DFT results

Calculations on RbTlI2Br2 [Pnma, #62] with GW (G0W0@r²SCAN) yield a computed band-gap energy of 3.87 eV.

With r²SCANh, we obtain for Rh(NO2)3 [R-3] a computed band-gap energy of 3.18 eV.

Calculations on LaGa2P3 [Pmm2, #25] (no spin) with r²SCAN+rVV10 yield a computed band-gap energy of 0.00 eV.

With r²SCAN+rVV10, we obtain for Cr2SnTe5 [R-3m] a computed band-gap energy of 0.00 eV.

Calculations on FeNi2Bi [I4/mmm] with r²SCAN+rVV10 yield a computed band-gap energy of 0.00 eV.

Calculations on Mn5O8 [R-3] with r²SCAN+U yield a computed band-gap energy of 0.73 eV.

With r2SCAN, we obtain for BaAg4O3 [P1, #1] a computed band-gap energy of 0.00 eV.

Calculations on SrRu2O6 [P-31m, #162] with HSE06 yield a computed band-gap energy of 2.35 eV. Measurements on it find a band gap of 0.4 eV (single crystal, 10 K, Ru L3 RIXS).

With r2SCAN, we obtain for Ba2Ag2Te3 [R-3m, #166] a computed band-gap energy of 1.69 eV.

With r2SCAN, we obtain for Lu2NiIn2Sn4 [Cmmm, #65] a computed band-gap energy of 0.00 eV.

Calculations on GaNbSbO5 [P21/c] with r²SCAN+rVV10 (remark: without spin-orbit coupling) yield a computed band-gap energy of 0.00 eV.

Calculations on P12O25 [Pmn2_1, #31] with HSE06 yield a computed band-gap energy of 6.35 eV.